Zn2(SeO3)Cl2 (P21/c): calculated and measured properties

### Volume
| source | value | notes |
|---|---|---|
| measured | 18.55 Å³/atom | 123 K, diffraction |
| r2SCAN+rVV10 | 18.14 Å³/atom | calculated |
| r2SCAN+D4 | 18.34 Å³/atom | calculated |